Calculated properties

ordered Ga0.25Al0.75N (No. 156), +1.5% uniaxial deformation along [0001], cell otherwise fixed | HSE | calculated band gap E_g 4.53 eV; vs experiment: Ga0.25Al0.75N (alloy, P63mc): band gap = 5.2 eV (film, doped, 295 K, photoluminescence)